First-principles data

In the lab, Fe (Im-3m) shows a C12 of 146 GPa (α, 298 K), a C44 of 114 GPa (single crystal, 300 K) and an ordered moment of 2.2 μB (for Fe, neutron scattering). GGA-PBEsol gives bcc Fe (space group #229) a C12 of 178.5 GPa, a C44 of 131.3 GPa and a largest atomic spin magnetic moment of 2.140 μ_B. In experiments on Co (Fm-3m), the C12 is 160 GPa (298 K), the C44 is 92 GPa (298 K) and the Poisson's ratio is 0.337 (β (fcc), 298 K). In experiments on Co (P63/mmc), the longitudinal speed of sound is 5.88 km/s (293 K) and the transverse speed of sound is 3.1 km/s (293 K). In experiments on Co (cubic close-packed (fcc), nanocrystalline, Fm-3m), the ordered moment is 1.8 μB (film, 21.6 nm, for Co, 300 K, SQUID magnetometry). r²SCAN gives Co (space group Fm-3m) a C12 of 176.0 GPa, a C44 of 170.5 GPa, a largest atomic spin magnetic moment of 1.892 μ_B, a Voigt-Reuss-Hill Poisson ratio ν_VRH of 0.280, a longitudinal wave velocity of the polycrystalline aggregate of 6.326 km s⁻¹ and a S-wave velocity of the polycrystalline material of 3.495 km s⁻¹. Experiment gives Ni (Fm-3m) a C12 of 154.9 GPa (single crystal, 300 K), a C44 of 125 GPa (fcc) and an ordered moment of 0.6 μB (fcc, for Ni, 0 K, neutron diffraction). rev-vdW-DF2 gives γ-Ni a C12 of 168.2 GPa, a C44 of 131.8 GPa and a largest atomic spin magnetic moment of 0.641 μ_B.